{"formula": "trigonal Ca2 Ga2 S3 Se2", "sg": "P3̄m1", "xc": "DFT-r2SCAN", "heat of formation [eV per atom]": -1.49}
{"formula": "Hf3Co2Zn3", "sg": "P-62m", "xc": "DFT-r2SCAN", "heat of formation [eV per atom]": -0.27}
{"formula": "orthorhombic Ca2 O3 Sc1", "sg": "Immm", "xc": "DFT-r2SCAN", "heat of formation [eV per atom]": -3.13}
{"formula": "monoclinic Mg3 O6 W1", "sg": "P2₁/c", "xc": "DFT-r2SCAN", "heat of formation [eV per atom]": -2.72}
{"formula": "orthorhombic B6 Ni3 Y2", "sg": "Cmmm", "xc": "DFT-r2SCAN", "heat of formation [eV per atom]": -0.61}
{"formula": "tetragonal Hf1 N1 Ta2", "sg": "P4/nmm", "xc": "DFT-r2SCAN", "heat of formation [eV per atom]": -0.91}
{"formula": "orthorhombic Al5 Cu2 Nd1", "sg": "Immm", "xc": "DFT-r2SCAN", "heat of formation [eV per atom]": -0.40}
{"formula": "Zr5Ge3", "sg": "P63/mcm", "xc": "DFT-r2SCAN", "heat of formation [eV per atom]": -0.87}
{"formula": "gamma-Fe", "xc": "DFT-r2SCAN", "heat of formation [eV per atom]": 0.10}
{"formula": "orthorhombic Al1 In2 P3", "sg": "Imm2", "xc": "r²SCAN+rVV10", "heat of formation [eV per atom]": -0.47}
{"formula": "ScSe3", "sg": "Cmcm", "xc": "DFT-r2SCAN", "heat of formation [eV per atom]": -1.12}
{"formula": "Ti3ZnB4", "sg": "Pmmm", "xc": "DFT-r2SCAN", "heat of formation [eV per atom]": -0.89}
{"formula": "cubic C4 Hf1 Ta3", "sg": "Pm3̄m", "xc": "DFT-r2SCAN", "heat of formation [eV per atom]": -0.80}
{"formula": "monoclinic C3 V1 Zr5", "sg": "C2/m", "xc": "DFT-r2SCAN", "heat of formation [eV per atom]": -0.57}
{"formula": "hexagonal C2 Hf3 Sb1", "sg": "P6₃/mmc", "xc": "DFT-r2SCAN", "heat of formation [eV per atom]": -0.93}
{"formula": "hexagonal Mo1 P1 Ti1", "sg": "P6̄2m", "xc": "DFT-r2SCAN", "heat of formation [eV per atom]": -0.99}
{"formula": "trigonal Mg2 O3 Zn1", "sg": "P3̄m1", "xc": "DFT-r2SCAN", "heat of formation [eV per atom]": -2.51}
{"formula": "rhombohedral Mn5 Ni8 Sn3", "sg": "R3̄m", "xc": "DFT-r2SCAN", "heat of formation [eV per atom]": -0.24}
{"formula": "L12 ScAl₃", "xc": "DFT-r2SCAN", "heat of formation [eV per atom]": -0.48, "experimental value": "formation enthalpy = -174 kJ/mol, or -0.451 eV/atom (L12 ordered cubic, 300 K)"}
{"formula": "monoclinic Sc3 Si1 Te2", "sg": "C2/m", "xc": "r²SCAN+rVV10", "heat of formation [eV per atom]": -1.22}
{"formula": "chalcopyrite BeSiAs₂", "sg": "I4̄2d", "xc": "DFT-r2SCAN", "heat of formation [eV per atom]": -0.29}
{"formula": "cubic TiC", "xc": "DFT-r2SCAN", "heat of formation [eV per atom]": -0.98, "experimental value": "formation enthalpy = -184.1 kJ/mol (NaCl type, 298 K)"}
{"formula": "HfZr2N", "sg": "Cmc21", "xc": "DFT-r2SCAN", "heat of formation [eV per atom]": -1.03}
{"formula": "tetragonal Ag1 Ir5 La8", "sg": "I4̄", "xc": "DFT-r2SCAN", "heat of formation [eV per atom]": -0.70}
{"formula": "cubic Co3 Si1", "sg": "Fm3̄m", "xc": "DFT-r2SCAN", "heat of formation [eV per atom]": -0.24}
{"formula": "chalcopyrite ZnSiAs₂", "xc": "DFT-r2SCAN", "heat of formation [eV per atom]": -0.28, "experimental value": "formation enthalpy = -92.9 kJ/mol"}
{"formula": "TbAl2Ge2", "sg": "P-3m1", "xc": "DFT-r2SCAN", "heat of formation [eV per atom]": -0.50}
{"formula": "monoclinic As2 Ca2 Cd1", "sg": "Cm", "xc": "DFT-r2SCAN", "heat of formation [eV per atom]": -1.12}
{"formula": "tetragonal Mo1 Zn3 Zr4", "sg": "P4/mmm", "xc": "DFT-r2SCAN", "heat of formation [eV per atom]": -0.26}
{"formula": "monoclinic O6 Si2 Ti1", "sg": "C2/c", "xc": "DFT-r2SCAN", "heat of formation [eV per atom]": -3.10}
{"formula": "β-quartz GeO₂", "sg": "P6₂22", "xc": "DFT-r2SCAN", "heat of formation [eV per atom]": -1.68, "experimental value": "GeO2 (phase not stated): formation enthalpy = -538 kJ/mol (298 K)"}
{"formula": "tetragonal As2 Ca4 O1", "sg": "I4̄2d", "xc": "r²SCAN+rVV10", "heat of formation [eV per atom]": -1.77}